Calculated properties

Task: estimate the r2SCAN result for a neutral C vacancy (site 4 of 4) in Sn5C4Ge [Cm] (30-atom cell).
Answer: density of states within about 0.4 eV of the Fermi level 0.213 states/eV per atom

Q: What does WC give for a neutral silicon-on-nitrogen antisite (site 8 of 8) in ordered Ge1.5Si1.5N4 [Pm, no. 6] (28-atom supercell) (remark: doubtful)?
A: The net spin moment of the cell is 0.500 μB and the largest spin moment on one atom is 0.070 μB.

Q: What does MACE-MPA-0+D3(BJ) (machine-learned potential) give for Al substituting for Si (site 1 of 2) in GeSi3O8 [Cmmm] (1 in 6)?
A: The substitution energy is 0.49 eV.

Task: estimate the LDA result for Pd2HgCoO4 [C2/m].
Answer: formation energy -0.69 eV per atom

Q: What does vdW-DF2 give for a tin dopant on an antimony site (next to 1 Al and 3 In) in AlIn2AsSb2 [P3m1, no. 156] (on 1 of 8 sublattice sites)?
A: The density of states within about 0.4 eV of the Fermi level is 0.135 states/eV per atom.

Q: What does PBE give for a selenium dopant on an iodine site in ordered KBr0.5I0.5 [P4/mmm, no. 123] (on 1 of 8 sublattice sites)?
A: The lattice constant a is 4.164 Å, the lattice constant c is 8.415 Å, the mean distance from the doped site to its 8 nearest neighbours is 3.591 Å and the change in volume per atom is -1.495 %.

Task: estimate the PBEsol+D3(BJ) result for the (11-20) surface of GaBSb2 [R3m] (8.0 Å film) (remark: doubtful: it includes the strain energy of another functional's geometry).
Answer: surface energy 0.84 J/m²

Task: estimate the HSEsol result for a (0001) film of Cu3AgO2 (around 12 Å in thickness, indices relative to the ordered structure's axes).
Answer: electron affinity 4.30 eV

Q: What does PBEsol give for a (001) film of NiY (ca. 11 Å thick, outermost nickel exchanged for chromium)?
A: The net magnetic moment is 0.53 μB per atom.

Task: estimate the PBE result for RhSi [P21/c].
Answer: lattice constant a 4.623 Å, lattice constant b 4.607 Å, lattice constant c 5.636 Å, density 8.003 g/cm³, mean distance to the nearest neighbour 2.426 Å and β of the conventional cell 115.1 °
In the lab, RhSi (P21/c) shows a = 4.588, b = 4.568, c = 5.535 Å (on the paper's own axes). In the lab, RhSi (cubic, P213) shows a density of 8.51 g/cm³.

Q: What does r2SCAN give for GaAlCdSe4 [C2, no. 5]?
A: The volume is 26.0 Å³ per atom.

Task: estimate the PBEsol result for In substituting for Li (site 1 of 2) in Li3Mg3Ag2 [Amm2] (1 in 12).
Answer: lattice constant a 4.801 Å, lattice constant b 5.884 Å, lattice constant c 10.28 Å, mean distance from the doped site to its 12 nearest neighbours 2.967 Å and change in volume per atom 0.647 %

Task: estimate the r2SCAN result for a neutral selenium-on-lead antisite (next to 6 S) in CdPb2S2Se [P3m1, no. 156] (24-atom supercell).
Answer: calculated widest gap near the Fermi level 0.922 eV and calculated gap between filled and empty levels 0.922 eV

Q: What does PBEsol give for a (001) film of CuCa2O3 (ca. 12 Å thick, outermost calcium exchanged for magnesium)?
A: The mean distance to the nearest neighbour is 2.017 Å, the height between the outermost atoms is 9.809 Å and the distance from a replaced site to the nearest atom of the rest of the film is 2.205 Å.

Task: estimate the LDA result for a (100) film of Al3Zr (ca. 8 Å thick, outermost aluminum exchanged for iridium).
Answer: work function 4.48 eV

Q: What does PBE give for the (100) surface of GeSiO4 [Cmmm] (12.3 Å film)?
A: The surface energy is 0.95 J/m².

Task: estimate the PBE+D3(BJ) result for a sheet of GeSSe (remark: doubtful).
Answer: electron affinity 5.64 eV

Task: estimate the PBEsol result for a neutral nitrogen monovacancy in AlInNSb [R3m, no. 160] (supercell size: 28 atoms, reference: pure elements) (remark: doubtful: it includes the strain energy of another functional's geometry).
Answer: formation energy 0.19 eV

Task: estimate the PBEsol result for TaWS4 [P-6m2].
Answer: density of states within about 0.4 eV of the Fermi level 0.328 states/eV per atom

Q: What does PBEsol give for the HgSe (10-10) surface [P3_221, no. 154] (t_film = 4.9 Å) (remark: doubtful: it includes the strain energy of another functional's geometry)?
A: The surface energy is 0.47 J/m².

Task: estimate the PBE+D3(BJ) result for a sheet of MoSSe [Cm, no. 8] (2L) (remark: doubtful).
Answer: electron affinity 3.85 eV

Q: What does WC give for the Ca2N (11-20) surface [R-3m, no. 166] (t_film = 7.1 Å) (remark: doubtful: it includes the strain energy of another functional's geometry)?
A: The surface energy is 0.84 J/m².

Task: estimate the MACE-MPA-0+D3(BJ) (machine-learned potential) result for the Mg2Ge3O8 (100) surface [C2/m, no. 12] (t_film = 14.6 Å).
Answer: surface energy 1.23 J/m²

Q: What does PET-OMat-S (machine-learned potential) give for NiCoW2 [Pmmm, no. 47]?
A: The volume is 13.3 Å³ per atom.

Q: What does MACE-MPA-0 (machine-learned potential) give for a neutral K-on-Tl antisite in KTlI2 [P4/mmm] (32-atom cell, from the pure elements)?
A: The formation energy is -1.57 eV.

Q: What does PBE give for NiPtSi2 [Pmc2_1, no. 26]?
A: The density of states within about 0.2 eV of the Fermi level is 0.232 states/eV per atom.

Task: estimate the LDA result for Hg substituting for In in InGaTe2 [P-6m2] (1 in 8) (remark: doubtful: it includes the strain energy of another functional's geometry).
Answer: substitution energy 0.57 eV

Task: estimate the PBEsol result for the L12 Pd3Au (111) surface (t_film = 4.5 Å).
Answer: density of states within about 0.2 eV of the Fermi level 1.647 states/eV per atom

Q: What does r2SCAN give for Zr2HfS6 [P-3m1, no. 164]?
A: The volume is 19.5 Å³ per atom.

Q: What does PBE give for a gallium dopant on a tin site (next to 7 La and 2 Sn) in Sn4La3 [P2_1/m, no. 11] (on 1 of 16 sublattice sites)?
A: The lattice constant a is 4.567 Å, the lattice constant b is 15.93 Å, the lattice constant c is 6.419 Å, the mean distance from the doped site to its 9 nearest neighbours is 3.275 Å and the change in volume per atom is -0.862 %.

Task: estimate the PBE result for a nitrogen dopant on an oxygen site (site 2 of 2) in Co2Sr2O5 [P4/mmm, no. 123] (N doping level: 20%) (remark: doubtful).
Answer: density of states within about 0.4 eV of the Fermi level 0.591 states/eV per atom and spin polarisation near the Fermi level -52.73 %

Q: What does HSE06 give for a lead dopant on a gallium site (site 2 of 3) in ordered Ga1.5Al0.5O3 [Cm, no. 8] (on 1 of 9 sublattice sites)?
A: The calculated gap between filled and empty levels is 0.668 eV and the largest spin moment on one atom is 0.210 μB.